Compound	Symmetry	System	Method	Remark	Result	observed
MoW3Se6Te2	Pm, #6	-	SevenNet-l3i5+D3(BJ) (machine-learned potential)	-	lowest zone-centre optic mode frequency (negative when imaginary) 13.96 cm-1	-
AlBN2	Pmma, #51	at 3 GPa	rev-vdW-DF2	-	lowest zone-centre optic mode frequency (negative when imaginary) -130.5 cm-1	-
RuCs2Cl6	Fm-3m, #225	-	DFT (PBEsol)	-	bulk modulus B 13 GPa	-
Ga2InSbAs2	P3m1, #156	-	optB88-vdW	-	volume per atom 27.7 A^3/atom	-
InP	-	-	GW (G0W0@PBE)	-	computed minimum direct band gap 0.902 eV	band gap = 1.29 eV (298 K)
SnGe3Te4	C2/m, #12	under uniaxial strain of -3.6% in the [100] direction, other dimensions fixed	DFT-LDA	-	elastic strain energy 10.26 meV/atom; stress along the uniaxial loading direction (positive for tension) -3.462 GPa	-
PdNiGeSi	P21/m	+1.5% biaxial strain in the (001) plane	DFT (PBE)	-	distance from palladium to the furthest atom in its first coordination sphere 2.890 Å; lattice strain Δd/d0 of the (001) planes -1.726 %	-
L10 NiCo	-	at 15 GPa	MEAM (force field)	without LO-TO splitting	highest optical phonon frequency at Γ 347 cm-1	-
AlInSe2	Cm, #8	-	PBE+D3	-	computed energy band gap 1.15 eV	-
Cr8Zn3MnO16	C222, #21	-	PBE+U	-	net magnetic moment μ 0.18 Bohr magnetons per atom	-
TiZrBa2O6	P4/mmm, #123	-	CHGNet 0.3.0+D3(BJ) (machine-learned potential)	-	volume per atom 14.0 A^3/atom	-
SnPtCe	Pnma, #62	-	DFT (PBE)	-	computed energy band gap 0.00 eV	-
ErSi2	P6/mmm, #191	(0001) biaxial strain, ε = -3%	DFT-LDA	doubtful	net magnetic moment μ 0.81 Bohr magnetons per atom	-
Mg3AsBi	Cmme, #67	-	DFT (PBE)	-	distance from bismuth to the furthest atom in its first coordination sphere 3.084 Å	-
In8TeS3Se4	P3m1, #156	under uniaxial strain of -1% in the [1-100] direction	r2SCAN+D3(BJ)	doubtful: the run may have ended in a false, metastable or unconverged electronic or spin state	computed minimum direct band gap 0.551 eV	-
WSi3O8	C2/m, #12	-	DFT (PBE)	-	ρ 6.137 g cm⁻³; average nearest-neighbor distance 1.821 Å; lattice parameter along the a axis 8.618 Å; cell length b 5.746 Å; lattice constant c 4.330 Å; angle β between the conventional lattice vectors a and c 91.51 deg	-
FePb2TaO6	Fm-3m	-	DFT (PBE)	doubtful	maximum local spin moment 3.994 μB	FePb2TaO6 (alloy, R3m): ordered moment = 3.08 μB (for Fe, 10 K, neutron powder diffraction)
CuCoW4	R-3m, #166	-	PET-OMat-S (machine-learned potential)	without LO-TO splitting	highest optical phonon frequency at Γ 255 cm-1	-
NiIr7	C2/m, #12	(100) biaxial strain, ε = +2.4%	GFN1-xTB (tight binding)	-	volume per atom 15.3 A^3/atom	-
AlGaP2	P3m1, #156	under uniaxial strain of +0.8% in the [0001] direction	GFN1-xTB (tight binding)	-	elastic strain energy 0.576 meV/atom; stress along the uniaxial loading direction (positive for tension) 1.044 GPa	-
fluorite-type CoSi2	-	at 3 GPa	DFT (PBE)	-	near-Fermi-level density of states (DOS, window half-width ≈ 0.2 eV) 0.344 states/eV per atom; average electron speed at the Fermi level 7.471 10⁵ m/s	-
Ti2ZrBa3O9	Cmm2, #35	(100) biaxial strain, ε = -0.8%	DFT (PBEsol)	-	electron band mass 0.60 m_e	-
Sr2TiPbO6	Amm2	at 9 GPa	DFT (PBE)	-	hole eff. mass (directional harmonic avg.) 1.038 m_e	-
HfCO4	Cc, #9	-	DFT (PBE)	-	hole eff. mass (directional harmonic avg.) 4.195 m_e	-
Al4PAs3	Pmm2, #25	(001) biaxial strain, ε = +2%	r2SCAN+D3(BJ)	-	computed energy band gap 1.58 eV	-
GaSe	-	sheet, +0.8% uniaxial strain along a shortest lattice vector	HSEsol	-	computed energy band gap 2.94 eV	-
HfTi2CN2	P3m1, #156	-	DFT (PBEsol)	-	volume per atom 10.3 A^3/atom	-
NiCo2IrSi8	P4/mmm, #123	at 4 GPa	GFN1-xTB (tight binding)	-	volume per atom 14.3 A^3/atom	-
KAgMnS2	I-4m2	-	DFT (PBEsol)	not the ground state	electron band mass 1.77 m_e	-
alpha-Ti	P63/mmc, #194	at 2 GPa	GFN1-xTB (tight binding)	-	volume per atom 18.0 A^3/atom	Ti (P63/mmc) at ambient pressure: volume = 17.64 Å³/atom (diffraction)
Zn3SiO5	P4/nmm, #129	(001) biaxial strain, ε = -1%	DFT (PBE)	-	volume per atom 10.9 A^3/atom	-
Ge2SSe	-	isolated sheet, biaxial in-plane strain ε = +4%	DFT (PBEsol)	-	valence band maximum below the vacuum level 4.99 eV	-